Calculations on a cadmium substitutional on gallium in ordered Mo3Ga0.5Al0.5 (Pm-3) (1 in 4) with r²SCAN yield a DOS near EF (about ±0.4 eV) of 0.411 states/eV per atom.
Calculations on Pt4Ge3Si3 (P-6m2) with PW91 yield a DOS near EF (about ±0.4 eV) of 0.314 states/eV per atom.
With GGA-PBE, we obtain for a neutral Hf vacancy in Hf2Ta3C5 (C2/m) (30-atom cell) a DOS near EF (about ±0.4 eV) of 0.292 states/eV per atom.
Calculations on a substitutional aluminum atom in palladium (Fm-3m) (1 in 27) with GGA-PBEsol yield a DOS near EF (about ±0.4 eV) of 1.480 states/eV per atom.
With rev-vdW-DF2, we obtain for CdI2-type iron(II) bromide a DOS near EF (about ±0.4 eV) of 0.882 states/eV per atom, a spin polarisation of the electronic states near the Fermi level of -98.17 % and a largest atomic spin magnetic moment of 3.452 μB. In the lab, FeBr2 (P-3m1) shows an ordered moment of 3.9 μB (for Fe).
Calculations on B2 cobalt aluminide (Pm-3m) with PW91 (remark: doubtful) yield a DOS near EF (about ±0.4 eV) of 0.451 states/eV per atom.
Calculations on hexagonal molybdenum phosphide with LDA yield a DOS near EF (about ±0.4 eV) of 0.375 states/eV per atom.
With GGA-PBE, we obtain for Mo (Im-3m) a DOS near EF (about ±0.4 eV) of 0.640 states/eV per atom, a direction-averaged ωp of 8.814 eV and an orientationally averaged ρλ figure of merit of 5.875 10⁻¹⁶ Ω m². In the lab, it shows a plasma energy of 7.2 eV (295 K, Drude fit). In the lab, Mo (Im-3m) shows a product of resistivity and mean free path of 7.7 10⁻¹⁶ Ω m² (film, 295 K, by Fuchs' model, Fuchs-Sondheimer fit of resistivity against thickness).
With r2SCAN+D3(BJ), we obtain for a neutral hydrogen interstitial in platinum ditelluride (P-3m1) (27-atom cell) a DOS near EF (about ±0.4 eV) of 0.351 states/eV per atom.
Calculations on a hafnium substitutional on niobium (site 1 of 2) in Ta3Nb2VC3 (P3m1) (1 in 8) with GGA-PBEsol yield a DOS near EF (about ±0.4 eV) of 0.448 states/eV per atom.
Calculations on perovskite-type LaRh3B with r²SCAN (remark: doubtful) yield a DOS near EF (about ±0.4 eV) of 0.529 states/eV per atom.
Calculations on Hf3TaSe7Te (P3m1) with r²SCAN yield a DOS near EF (about ±0.4 eV) of 0.255 states/eV per atom.
Calculations on a neutral oxygen interstitial in MgSi2 (R-3m) (48-atom cell) with LAK yield a DOS near EF (about ±0.4 eV) of 0.172 states/eV per atom.
With GGA-PBEsol, we obtain for a neutral lithium-site vacancy (8-fold site) in Li2Ga (Cmcm) (36-atom cell) a DOS near EF (about ±0.4 eV) of 0.275 states/eV per atom.
Calculations on Fe2CoNi2 (Cm) with r²SCAN (remark: doubtful: the average over energy may be far from the value at the Fermi level itself, and can even change the other way) yield a DOS near EF (about ±0.4 eV) of 0.794 states/eV per atom.
With GGA-PBEsol, we obtain for a neutral Ag vacancy in Ag3Cd (P63/mmc) (24-atom cell) (remark: doubtful) a DOS near EF (about ±0.4 eV) of 0.321 states/eV per atom.